Computed values

Formula; Symmetry; Case; measured; Method; Remark; Cell volume per atom [Å³/atom]
K₂Hf₂O₅; C2/m; -; -; r2SCAN meta-GGA; -; 17.9
LaRuPtSi₂; P4/nmm; -; -; r2SCAN meta-GGA; -; 17.9
Pb3Zn2CdS3Se3; Cm; -; -; HSE06 hybrid DFT; -; 28.4
MoTaS4; P-6m2; -; -; rev-vdW-DF2; -; 18.6
Pb₂HfZrF₁₂; C222; -; -; HSE06 hybrid DFT; -; 14.2
HfNb₃In₂; P1; under biaxial strain of -3% in the (001) plane; -; r2SCAN meta-GGA; -; 19.0
Nb₅WMn₄; P4/mmm; -; -; GGA-PBEsol; -; 14.4
SiF4; C2/c; -; SiF4 (I-43m): volume = 15.83 Å³/atom (diffraction); r2SCAN+D3(BJ); doubtful: two programs disagree under rVV10; 13.6
Nb₂V₂B₃; C2/m; -; -; MACE-MPA-0 (machine-learned potential); -; 12.2
Zr₃Ta₃In₂; I4mm; -; -; SOGGA; -; 19.9
In₄Bi₂SeS; I4̄m2; -; -; SevenNet-0 (machine-learned potential); -; 28.0
C₇H₉N; Fdd2; -; volume = 9.48 Å³/atom (120 K, diffraction); rVV10; -; 8.9
InSe; I4/mmm; -; -; PET-MAD-S 1.6 (machine-learned potential); -; 24.8
NpOs₂; Fd3̄m; -; volume = 17.78 Å³/atom (diffraction); MACE-MPA-0 (machine-learned potential); -; 17.7
U₂Pt₂Sn; P4/mbm; -; -; GGA-PBEsol; -; 21.2
Y3ZnN; P4/mmm; -; -; GGA-PBEsol; -; 20.2